Computed values

r²SCAN predicts that the (100) In6 Sn1 surface (C2/m) (11.2 Å film) has a computed band gap of 0.0 eV.

HSE06@PBE gives the (010) C6 Li1 Na5 surface (Imm2) (12.1 Å film) a computed band gap of 4.7 eV.

SCAN predicts that Bi1 F6 K1 (P42/mcm) has a computed band gap of 3.7 eV.

GGA-PBE gives the (010) Ag2 Ba1 Se4 Sn1 surface (I222) (3.9 Å film) a computed band gap of 1.8 eV. In the lab, bulk Ag2 Ba1 Se4 Sn1 (orthorhombic, I222) shows a band gap of 1.42 eV.

HSE gives a nanosheet of α-SnS (1 layer) a computed band gap of 2.2 eV. Experimentally, SnS (orthorhombic monolayer, Pnma) has an optical gap of 1.4 eV (monolayer, UV-visible absorption).

PBE+D3(BJ) gives a nanosheet of Mo1 Se4 W1 (C2/m) (1 layer) a computed band gap of 1.5 eV. Experiment gives Mo0.5W0.5Se2 (monolayer, P63/mmc) an optical gap of 1.63 eV (monolayer, 12 K, photoluminescence).

HSE06@PBE predicts that a nanosheet of B1 N1 (Fmm2) (2 layers) has a computed band gap of 5.4 eV. When B1 N1 (hexagonal, trilayer, P63/mmc) is measured, the band gap is 6.2 eV (few layers, doped, 3 layers, 4.7 K, scanning tunnelling spectroscopy).

PW91 predicts that the (010) Mo1 W1 surface (Cmmm) (6.7 Å film) has a computed band gap of 0.0 eV.

DFT-LDA predicts that TaTiRu3Co3 (P4mm) has a computed band gap of 0.0 eV.

rev-vdW-DF2 predicts that Au1 Zr2 (I4/mmm) has a computed band gap of 0.0 eV.

GGA-PBEsol predicts that a sheet of CdI2-type GeI2 (P-3m1) (3 layers) has a computed band gap of 1.9 eV. Measurements on bulk GeI2 (P-3m1) find a band gap of 2.59 eV (optical measurement).

GGA-PBE predicts that the (11-20) As1 Ga2 N1 surface (R3m) (5.4 Å film) has a computed band gap of 0.0 eV.

HSE06@PBE predicts that Zn4S2SeTe (Cm) has a computed band gap of 1.8 eV.

r²SCAN+D4 predicts that a sheet of orthorhombic Bi2Se3 (Pnma) (2 layers) has a computed band gap of 1.3 eV. Experimentally, Bi2Se3 (tetradymite-type layered, R-3m) has an optical gap of 0.58 eV (few layers, film, 4 layers, optical absorption).

HSE06@PBE predicts that a sheet of ZrSn2S6 (C2/m) (1 layer) has a computed band gap of 1.9 eV.

RPBE gives hcp Zn a computed band gap of 0.0 eV. In experiments on Zn (P63/mmc), the band gap is 0 eV (a metal, no gap).